Formula  Space group  Case  Theory  Remark  Result  experimental value
Pb4S3Se  No. 6  -  GGA-PBEsol  -  ρ_calc 7.873 g/cm3; mean nearest-neighbour distance 2.937 angstrom; lattice constant a 5.966 angstrom; lattice parameter b 5.945 angstrom; cell length c 5.971 angstrom; interaxial angle β in the conventional cell 90.01 deg  -
P  -  isolated sheet  LDA  without LO-TO splitting  highest phonon wavenumber at q = 0 (without LO–TO splitting) 555 cm^-1  -
Ga2In4P3As3  No. 8  -  GGA-PBE  -  me* 0.04 m₀  -
alpha-KHF2  -  -  GGA-PBE  doubtful; without LO-TO splitting  highest phonon wavenumber at q = 0 (without LO–TO splitting) 1511 cm^-1  highest zone-centre phonon 1450 cm⁻¹ (infrared absorption between 90 and 293 K)
Nb2TaC3  No. 139  on the lattice of TaNb2N3  GGA-PBE  -  DOS near EF (about ±0.2 eV) 0.294 states/eV per atom  -
AuGaI4  C2/m  at 3 GPa  PBE+D3(BJ)  -  calculated VBM–CBM gap 0.21 eV  -
HgMg3S2Se2  P3m1  -3% biaxial strain in the (11-20) plane  MACE-MPA-0 (machine-learned potential)  -  cell volume per atom 25.5 Å³ per atom  -
Co2Ni2Cu4Al7  P3m1  -1.2% biaxial strain in the (0001) plane  GGA-PBE  -  out-of-plane strain ε⊥ for the (0001) orientation 0.603 %  -
Ti5Hf3N8  No. 10  -  r2SCAN+rVV10  doubtful: it includes the strain energy of another functional's geometry  formation enthalpy -2.05 eV/atom  -
NbSi6C7  No. 160  +2% biaxial strain in the (0001) plane  r²SCAN  -  out-of-plane strain ε⊥ for the (0001) orientation -0.566 %  -
Co5PtSi3  No. 38  on the lattice of PtPd5Si3  GGA-PBEsol  -  DOS near EF (about ±0.2 eV) 1.261 states/eV per atom; spin polarization near the Fermi level -80.30 %; largest atomic spin magnetic moment 1.329 μB  -
half-Heusler ZnLiN  -  -0.8% biaxial strain in the (110) plane  CHGNet 0.3.0 (machine-learned potential)  -  elastic strain energy 0.616 meV per atom; mean in-plane stress σ∥ (positive = tensile) -1.329 GPa  -
novgorodovaite (CaCH2O3Cl)  -  -1% biaxial strain in the (001) plane  GGA-PBEsol  doubtful  hole effective mass (harmonic mean over directions) 2.658 m₀  -
SnRuSr2O6  No. 123  -  MACE-MPA-0 (machine-learned potential)  not the ground state  modulus of rigidity (Hill average) 72.84 GPa; E_VRH 188.5 GPa; elastic tensor component C11 257.5 GPa; elastic tensor component C12 103.3 GPa; elastic tensor component C13 97.56 GPa; elastic tensor component C33 260.2 GPa  -
TaLuO4  No. 30  on the lattice of ScTaO4  GGA-PBEsol  -  mean nearest-neighbour distance 1.933 angstrom  -
VTaTi2Si4  No. 25  -  SevenNet-0 (machine-learned potential)  doubtful: it relaxed to a cell whose proportions differ from the given one's by over 8%; without LO-TO splitting  highest phonon wavenumber at q = 0 (without LO–TO splitting) 421 cm^-1  -
GeSiSb2  No. 160  -  LDA  without LO-TO splitting  highest phonon wavenumber at q = 0 (without LO–TO splitting) 391 cm^-1  -
NbHf3O8  No. 115  -  MACE-MPA-0 (machine-learned potential)  without LO-TO splitting  highest phonon wavenumber at q = 0 (without LO–TO splitting) 682 cm^-1  -
Zn2Cd2S3Se  No. 156  +0.5% uniaxial strain along [0001]  GGA-PBEsol  -  calculated Eg^dir 1.049 eV  -
CrMo2TiB4  No. 38  -  PET-OMat-S (machine-learned potential)  -  bulk elastic modulus 259 GPa  -
SnSiGe2  No. 25  -  r²SCAN  -  lattice constant a 4.124 angstrom; lattice parameter b 4.137 angstrom; cell length c 17.54 angstrom; ρ_calc 4.862 g/cm3; mean nearest-neighbour distance 2.504 angstrom; shortest Sn–X distance (X in the first shell) 2.572 angstrom  -
PtZrSe4  No. 164  +0.8% biaxial strain in the (0001) plane  GFN1-xTB (tight binding)  doubtful: it relaxed to a cell whose proportions differ from the given one's by over 8%  DOS near EF (about ±0.2 eV) 0.385 states/eV per atom; elastic strain energy 1.032 meV per atom; mean in-plane stress σ∥ (positive = tensile) 0.851 GPa  -
TiSiS4  No. 115  -  SevenNet-l3i5+D3(BJ) (machine-learned potential)  -  bulk elastic modulus 27 GPa  -
RbN3  P4/mmm  -  LDA  doubtful: it includes the strain energy of another functional's geometry  formation enthalpy -0.39 eV/atom  RbN3 (I4/mcm): formation enthalpy -0.29 kJ/mol